Computed values

crystal; space group; system; functional; remark; ω_max(Γ) [cm⁻¹]; expt.
MoSi2-type Ti2Pd; I4/mmm; -; DFT-HSE06; without LO-TO splitting; 325; -
YMn2Ga2C; P4/mmm; -; DFT-HSE06; without LO-TO splitting; 521; -
Ba2LaNbO6; C2/m; uniaxial strain ε = -1% along [010]; DFT-PBEsol; without LO-TO splitting; 755; -
InNi2Ga; P4/mmm; -; DFT-HSE06; without LO-TO splitting; 203; -
ZrAu2; I4/mmm; -; DFT-r2SCAN; without LO-TO splitting; 185; -
molybdenum phosphide; P-6m2; shear strain of +1.5% between the [11-20] and [1-100] directions; MACE-MPA-0 (machine-learned potential); without LO-TO splitting; 231; unstrained MoP (P-6m2): highest zone-centre phonon 409 cm⁻¹ (single crystal, Raman at room temperature)
selenium monosulfide; P1; biaxial ε_∥ = +3%, (010) plane; r²SCAN+D3(BJ); "doubtful: it relaxed to a cell whose proportions differ from the given one's by over 8%; without LO-TO splitting"; 426; -
VNi3Se4; P-43m; -; DFT-HSE06; "doubtful: the run may have ended in a false, metastable or unconverged electronic or spin state; without LO-TO splitting"; 370; -
La2YO3; P-3m1; -; DFT-PBEsol; without LO-TO splitting; 373; -
titania; C2/m; lattice parameters set to HfO2 values; PET-OMat-S (machine-learned potential); without LO-TO splitting; 650; unstrained TiO2 (rutile, P42/mnm): highest zone-centre phonon 826 cm⁻¹ (B2g, highest Raman-active mode)
KTlSSe; I212121; -; MACE-MPA-0 (machine-learned potential); without LO-TO splitting; 270; -
CaMnRhP2; I-4m2; -; DFT-HSE06; without LO-TO splitting; 403; -